According to r2SCAN, CsCl-type CsI (spin polarisation off) has a volume of 49.0 Å³ per atom. In experiments on CsI (Pm-3m), the volume is 47.62 Å³/atom (diffraction).
At the r2SCAN level, La17Sc6RuO36 (P1) shows a volume of 16.4 Å³ per atom.
According to r2SCAN, a dilute solid solution of aluminum in C11b WSi₂ has a heat of solution of Al of -0.50 eV, a heat of solution of Al at saturation of -0.22 eV and a change of volume by one atom of Al of 2.0 Å³.
At the r2SCAN level, Ca₂Pd₃Ge(011̄5) (No. 166) shows a surface energy of 1.03 J/m².
According to r2SCAN, Li₃₂TiTa₃₁O₆₄ (No. 187) has a volume of 9.5 Å³ per atom.
At the the study of a defect (r2SCAN, along one configuration coordinate) level, a Bi-on-Ti substitution in Hf₃TiO₈ (No. 121) shows a width of the defect's emission band at half its height, at 300 K of 0.72 eV and a defect's Huang-Rhys factor of 13.3.
According to r2SCAN+rVV10, In4Se3 (Pnnm) has a density of 5.95 g/cm³, an energy above competing phases of 8 meV/atom and a cohesive energy of 3.21 eV/atom.
At the r2SCAN level, the (101) surface of AgBe16Sn15As32 (P-4) shows a surface energy of 0.82 J/m².
At the r2SCAN+rVV10 level, CaGaAlSe4 (P4/nbm) shows a volume of 24.8 Å³ per atom.
At the r2SCAN level, Li₂CdTiO₄ (No. 119) shows a computed band gap of 1.88 eV.
At the the Bethe-Salpeter equation (on r2SCAN's bands) level, LiBS₂ (No. 122) shows a binding energy of the lowest singlet exciton by the Bethe-Salpeter equation of 0.141 eV, a separation of the lowest singlet from the first that isn't dark of 141 meV and a height of the lowest singlet exciton above the lowest triplet of 15.4 meV.
According to r2SCAN+rVV10, Li₂SnSiS₄ (No. 121) has a volume of 19.6 Å³ per atom.
According to the study of adsorption in HSE06 (starting from r2SCAN's structures), the (100) surface of MnIrO4 (I41md) has an adsorption energy of NH3 by HSE06 of -2.11 eV.
At the r2SCAN level, Pt₂InSn (No. 194) shows a formation energy of -0.46 eV per atom.
At the rev-vdW-DF2 level, bcc SF6 (Im-3m) shows a net magnetic moment of 0.00 μB per atom.
According to r2SCAN+rVV10, 1T-VSe2 (P-3m1) (remark: the magnetic order is undecided) has a net magnetic moment of 0.36 μB per atom.
According to r2SCAN, Th₂C (No. 166) has a formation energy of -0.26 eV per atom.
At the r2SCAN level, Ta₂Mo₃ (No. 139) shows a formation energy of -0.20 eV per atom.
According to r2SCAN, PrScS3 (Pnma) has a formation energy of -2.32 eV per atom.
At the r2SCAN level, NiBe (No. 221) shows a shear modulus of 71 GPa and a Young's modulus of 190 GPa. Measurements on it find a Young's modulus of 186 GPa.
According to HSE06, CuIn₂AsS₂ (No. 119) has a computed band gap of 0.64 eV.
According to r2SCAN, a dilute solid solution of bismuth in PtGe₆₄ (No. 166) has a heat of solution of Bi of 1.22 eV, a heat of solution of Bi at saturation of 1.22 eV and a change of volume by one atom of Bi of 18.2 Å³.
According to r2SCAN, Zr₂ReFe₃ (No. 166) has a formation energy of -0.21 eV per atom.
At the RPBE level, the (110) surface of La3Ni6Si2 (Im-3m) shows an adsorption energy of N by RPBE of -1.65 eV.